DFT results

Sb2AsTe (C2/m), +1.5% shear strain between [010] and [100] | r2SCAN | near-Fermi-level density of states (DOS, window half-width ≈ 0.4 eV): 0.546 states/eV per atom | strain energy per atom: 0.375 meV/atom | shear stress τ: 0.288 GPa
ScCoSiC (Pmc21) | LDA | near-Fermi-level density of states (DOS, window half-width ≈ 0.4 eV): 0.581 states/eV per atom
NbCo3Ge2 (P63/mmc) | LDA | near-Fermi-level density of states (DOS, window half-width ≈ 0.4 eV): 0.741 states/eV per atom | maximum local spin moment: 0.000 μB
Li2MgY3S6 (C2/m, #12) | r²SCAN-L (remark: doubtful: the cell isn't fully relaxed) | near-Fermi-level density of states (DOS, window half-width ≈ 0.4 eV): 0.236 states/eV per atom
Ti2Ir2SiGe (P21/m, #11), under an applied pressure of 8 GPa | HSE06 | near-Fermi-level density of states (DOS, window half-width ≈ 0.4 eV): 0.401 states/eV per atom
CdGeTeO6 (P-31m, #162) | PBEsol | near-Fermi-level density of states (DOS, window half-width ≈ 0.4 eV): 0.560 states/eV per atom | energy relative to the ordered P312 structure: 196.0 meV/atom
Zr2FeZn3 (P63/mmc, #194) | optB86b-vdW | near-Fermi-level density of states (DOS, window half-width ≈ 0.4 eV): 0.942 states/eV per atom | spin polarization near the Fermi level: -14.35 %
La2NiO4 (Cmce) | N12 | near-Fermi-level density of states (DOS, window half-width ≈ 0.4 eV): 0.253 states/eV per atom | spin polarization near the Fermi level: -43.22 % | maximum local spin moment: 0.403 μB; vs expt.: ordered moment = 1.7 μB (for Ni, roughly, by neutron diffraction)
WS3 (P-421m, #113) | r²SCAN+rVV10 | near-Fermi-level density of states (DOS, window half-width ≈ 0.4 eV): 0.548 states/eV per atom
La4Cu4As3P (Imm2, #44), under an applied pressure of 1.5 GPa | mTASK | near-Fermi-level density of states (DOS, window half-width ≈ 0.4 eV): 0.514 states/eV per atom
HfWN2 (P-6, #174), +1.6% (10-10) biaxial strain, out-of-plane dimension fixed | LAK | near-Fermi-level density of states (DOS, window half-width ≈ 0.4 eV): 0.164 states/eV per atom
V8CrMo3 (C2/m), +1.5% biaxial strain in the (100) plane, other dimensions held | SCAN+rVV10 | near-Fermi-level density of states (DOS, window half-width ≈ 0.4 eV): 1.187 states/eV per atom
Os2PO5 (I41/amd, #141), under uniaxial strain of -2% in the [001] direction | r2SCAN | near-Fermi-level density of states (DOS, window half-width ≈ 0.4 eV): 0.105 states/eV per atom | uniaxial stress σ (positive in tension): -2.775 GPa
FeNi2Se4 (C2/m, #12), ↑↑ spin arrangement | OFR2 | near-Fermi-level density of states (DOS, window half-width ≈ 0.4 eV): 0.716 states/eV per atom | spin polarization near the Fermi level: -15.25 % | maximum local spin moment: 0.800 μB
IrRhZnAl (P42/mmc) | r2SCAN (remark: doubtful) | near-Fermi-level density of states (DOS, window half-width ≈ 0.4 eV): 0.295 states/eV per atom
Ru6Ag6CuNi3 (Fmm2, #42), +2.25% shear, axes [001] and [100] | HSEsol | near-Fermi-level density of states (DOS, window half-width ≈ 0.4 eV): 0.597 states/eV per atom
Co2Al5 (R-3m, #166), spin-polarized, FM | r2SCAN | near-Fermi-level density of states (DOS, window half-width ≈ 0.4 eV): 0.497 states/eV per atom | spin polarization near the Fermi level: -31.81 % | maximum local spin moment: 0.951 μB
HfZr3Pt4Pd8 (I4/mmm, #139) | r2SCAN | near-Fermi-level density of states (DOS, window half-width ≈ 0.4 eV): 0.458 states/eV per atom
VAu2 (Cmcm, #63), under uniaxial strain of -3% in the [100] direction | PBEsol | near-Fermi-level density of states (DOS, window half-width ≈ 0.4 eV): 0.927 states/eV per atom | maximum local spin moment: 1.831 μB | strain energy per atom: 8.043 meV/atom | uniaxial stress σ (positive in tension): -6.907 GPa
ordered Si1.5Sn0.5C (P3m1, #156), under an applied pressure of 4 GPa | optB88-vdW | near-Fermi-level density of states (DOS, window half-width ≈ 0.4 eV): 0.108 states/eV per atom
Nb2MoIr3Co6 (Pmmm), +2.4% biaxial strain in the (001) plane, other dimensions held | r2SCAN | near-Fermi-level density of states (DOS, window half-width ≈ 0.4 eV): 0.700 states/eV per atom | spin polarization near the Fermi level: -33.02 % | maximum local spin moment: 1.344 μB
Ag8Sn3 (C2/m, #12) | LDA | near-Fermi-level density of states (DOS, window half-width ≈ 0.4 eV): 0.307 states/eV per atom
Mn2FePtNi4Pd4 (P1, #1) | r2SCAN | near-Fermi-level density of states (DOS, window half-width ≈ 0.4 eV): 0.541 states/eV per atom | spin polarization near the Fermi level: -43.77 % | maximum local spin moment: 3.889 μB
Co8BC3 (C2/m, #12), NSP calculation | optB86b-vdW | near-Fermi-level density of states (DOS, window half-width ≈ 0.4 eV): 1.105 states/eV per atom